DFT results

Q: What does PET-MAD-S 1.6 (machine-learned potential) give for SiSn (space group No. 156) (-0.75% equibiaxial strain in (0001))?
A: The volume is 27.1 Å³ per atom.

Experimentally, MgSiO3 (Pbca) has a volume of 10.40 Å³/atom (diffraction).
Q: What does HSE06 give for magnesium metasilicate (space group No. 14)?
A: The volume is 10.5 Å³ per atom.

Q: What does PBEsol give for Pb2SnZn2Se5 (space group No. 107)?
A: The volume is 24.5 Å³ per atom.

As measured, Cs2LiFeC6N6 (Fm-3m) has a volume of 18.46 Å³/atom (diffraction).
Task: estimate the PBEsol result for Cs2LiFeC6N6 (space group No. 225).
Answer: volume 17.8 Å³ per atom

Measurements on NbC (Fm-3m) find a volume of 11.16 Å³/atom (diffraction).
Q: What does HISS give for NbC (space group P-6m2)?
A: The volume is 11.3 Å³ per atom.

When C10H2Cl2O2S2 (P21/c) at ambient pressure is measured, the volume is 14.55 Å³/atom (100 K, diffraction).
Task: estimate the PET-OMat-S+D3(BJ) (machine-learned potential) result for C10H2Cl2O2S2 (space group No. 14) (P = 2 GPa).
Answer: volume 12.3 Å³ per atom

Task: estimate the r²SCAN result for MoCu (space group Pmma).
Answer: volume 13.7 Å³ per atom

Q: What does PBEsol give for CoNiCu3Al5 (space group No. 99)?
A: The volume is 12.3 Å³ per atom.

Q: What does PBEsol give for Ti4Mn3Fe (space group No. 139) (-1.6% [001] uniaxial strain)?
A: The volume is 12.5 Å³ per atom.

Measurements on Li2AgIn (F-43m) find a volume of 17.74 Å³/atom (diffraction).
Task: estimate the PBEsol result for Li2AgIn (space group F-43m).
Answer: volume 17.1 Å³ per atom

Q: What does MACE-MPA-0 (machine-learned potential) give for TiNiPt2AlGa (space group No. 25) (Pmm2-ordered, unlike-pair fraction 100%)?
A: The volume is 14.4 Å³ per atom.

Q: What does MS-B86bl give for Sc6MnGeN (space group No. 216) (remark: doubtful)?
A: The volume is 19.5 Å³ per atom.

Experiment gives CaFeOS (P63mc) a volume of 17.29 Å³/atom (293 K, diffraction).
Q: What does r²SCAN give for CaFeOS (space group Cmc21)?
A: The volume is 17.1 Å³ per atom.

Q: What does r²SCAN give for Fe6PtPd (space group No. 225)?
A: The volume is 13.2 Å³ per atom.

Q: What does PBEsol give for Pt2Ni3Al5 (space group No. 10) (-2.4% [001] uniaxial strain)?
A: The volume is 12.8 Å³ per atom.

Task: estimate the SevenNet-l3i5 (machine-learned potential) result for ZnTlN3O6 (space group No. 146).
Answer: volume 13.5 Å³ per atom

Experiment gives unstrained CsPbBr3 (Pm-3m) a volume of 40.45 Å³/atom (diffraction).
Task: estimate the PET-OMAD-S (machine-learned potential) result for α-cesium lead tribromide (-1.5% [001] uniaxial strain).
Answer: volume 40.0 Å³ per atom

Q: What does r²SCAN give for Ti2InN (space group No. 194) (-1.5% equibiaxial strain in (0001))?
A: The volume is 14.1 Å³ per atom.

Task: estimate the SOGGA result for MoRh (space group No. 65).
Answer: volume 14.3 Å³ per atom

Q: What does MACE-MPA-0 (machine-learned potential) give for TaTiAl10 (space group R-3)?
A: The volume is 15.8 Å³ per atom.

Q: What does SevenNet-l3i5 (machine-learned potential) give for MgAg5P (space group P4/mmm)?
A: The volume is 18.6 Å³ per atom.

Task: estimate the r²SCAN result for Pt2Al3 (space group P-3m1) (+2.4% uniaxial strain along [0001]).
Answer: volume 16.1 Å³ per atom

Task: estimate the PBEsol result for CuAu6In2 (space group C2/m).
Answer: volume 17.4 Å³ per atom

Q: What does PET-MAD-S 1.6 (machine-learned potential) give for Ba2IrPtSe6 (space group No. 225) (P = 2 GPa)?
A: The volume is 25.3 Å³ per atom.

In the lab, TeO2 (Pbca) at ambient pressure shows a volume of 15.36 Å³/atom (diffraction).
Task: estimate the rev-vdW-DF2 result for beta-tellurium dioxide (space group No. 61) (P = 6 GPa).
Answer: volume 13.7 Å³ per atom

Task: estimate the rev-vdW-DF2 result for TaIr3O8 (space group No. 148).
Answer: volume 10.1 Å³ per atom

Task: estimate the PET-OMAD-S (machine-learned potential) result for Pd5CuCd4 (space group No. 123) (+3% [110] uniaxial strain).
Answer: volume 15.9 Å³ per atom

Q: What does PET-MAD-S 1.6+D3(BJ) (machine-learned potential) give for InGaAlTe3 (space group Cm) (+2.4% biaxial strain in the (001) plane)?
A: The volume is 33.7 Å³ per atom.

Experiment gives C26H10F4S4 (P21/c) a volume of 11.46 Å³/atom (113 K, diffraction).
Q: What does r2SCAN+D3(BJ) give for C26H10F4S4 (space group No. 14)?
A: The volume is 11.2 Å³ per atom.

Task: estimate the revTPSS result for MgGa2Te4 (space group No. 42).
Answer: volume 32.0 Å³ per atom

Task: estimate the PET-OMAD-S (machine-learned potential) result for Ag5FCl4 (space group No. 139).
Answer: volume 20.4 Å³ per atom

Task: estimate the HSE06 result for Al2SiSe (space group No. 166).
Answer: volume 18.3 Å³ per atom